Computed values

With LDA, we obtain for Al4AsSb3 (Amm2) (at 1 GPa) a calculated VBM–CBM gap of 0.42 eV. Calculations on GaCo2Ge2 (P-3m1) with LDA yield a DOS near E_F (about ±0.2 eV) of 0.316 states/eV per atom. With HSE06, we obtain for Pd2Ta (Immm) (-0.75% biaxial strain in the (100) plane) a DOS near E_F (about ±0.2 eV) of 0.442 states/eV per atom, an average Fermi velocity of 5.931 10⁵ m/s, an elastic strain energy of 0.840 meV per atom and a mean biaxial stress (tension positive) of -1.423 GPa. Experiment gives LaVO4 (I41/amd) a = 7.457, c = 6.548 Å (powder). Calculations on tetragonal LaVO4 (I41/amd) with r2SCAN yield a crystal density of 4.621 g/cc, a mean nearest-neighbour distance of 1.838 Å, a unit-cell edge length a of 7.467 Å, a length of lattice vector c of 6.543 Å and a mean distance d_avg of the 8 nearest atoms from the La site of 2.513 Å. Calculations on Ga2Cs2SeTe3 (C2) with r2SCAN yield a CBM effective mass of 0.50 m_e. With r2SCAN, we obtain for BiCu2CsCl6 (R-3) (-3% uniaxial strain along [0001], other dimensions held) an elastic strain energy of 1.750 meV per atom and an applied uniaxial stress (σ > 0 for tension) of -0.575 GPa. With r2SCAN, we obtain for MnSr2O2Cl2 (I4/mmm) a largest local magnetic moment (spin contribution) of 4.234 μ_B. Calculations on HfHgS2 (P3m1) with HSE06 yield a calculated smallest valence-to-conduction band gap at the same k-point of 0.817 eV. Calculations on Li3NaCs2F6 (C2) with r2SCAN (remark: doubtful: the cell and its end members may not have kept one structure) yield an excess enthalpy over a mechanical mixture of Immm CsNa2F3 and Immm CsLi2F3 of 3.365 meV per atom. Calculations on Be2Ge2PBiAs2 (C2) with PBEsol yield a heat of formation of -0.05 eV per atom. Calculations on SeS (P1) (-1.5% biaxial strain in the (010) plane) with HSEsol yield a calculated smallest valence-to-conduction band gap at the same k-point of 2.901 eV. With SevenNet-l3i5 (machine-learned potential), we obtain for Al4Pt2Rh (R-3m) a Hill shear modulus of 38.89 GPa, a VRH Young's modulus of 108.1 GPa, an elastic stiffness coefficient c11 of 229.9 GPa, an elastic stiffness coefficient c12 of 143.7 GPa, an elastic stiffness coefficient c13 of 121.4 GPa and an elastic stiffness coefficient c33 of 234.1 GPa. Experimentally, BiTaO4 (Pnna) has a volume of 13.72 Å³/atom (diffraction). With r2SCAN, we obtain for BiTaO4 (Cmc21) an average volume per atom of 13.9 A^3/atom. Calculations on B5N3PAs (Imm2) with PBEsol (remark: without LO-TO splitting) yield a highest Γ-point phonon frequency of 1021 cm^-1. Calculations on Ag2Rb2SeTe (P-6m2) with vdW-DF3-opt2 yield a compression modulus of 28 GPa. With SevenNet-l3i5 (machine-learned potential), we obtain for ZnPtTi (Cmcm) a heat of formation of -0.71 eV per atom. With HSE06, we obtain for AlIn3P2Sb2 (P3m1) (remark: without LO-TO splitting) a highest Γ-point phonon frequency of 417 cm^-1. With r2SCAN, we obtain for CuMgCsSe2 (Cmme) a crystal density of 4.340 g/cc, a mean nearest-neighbour distance of 2.618 Å, a unit-cell edge length a of 6.484 Å, a b of 14.73 Å, a length of lattice vector c of 6.068 Å and a mean distance d_avg of the 6 nearest atoms from the Cs site of 3.787 Å. Calculations on GaMo6Ti (Amm2) with r2SCAN+SOC yield a calculated VBM–CBM gap of 0.00 eV. With SCAN+rVV10, we obtain for Rh2Ni (Immm) a DOS near E_F (about ±0.2 eV) of 1.521 states/eV per atom and an average Fermi velocity of 2.927 10⁵ m/s. With r2SCAN, we obtain for Hg2Ba (Imma) an average volume per atom of 31.7 A^3/atom. Calculations on GaAu2Ta (Cmmm) with PBEsol yield a calculated VBM–CBM gap of 0.00 eV. With PBEsol, we obtain for NbTaAs2P2 (Cm) an average volume per atom of 16.6 A^3/atom. With r2SCAN, we obtain for NiCoLiGe (F-43m) an average volume per atom of 10.8 A^3/atom.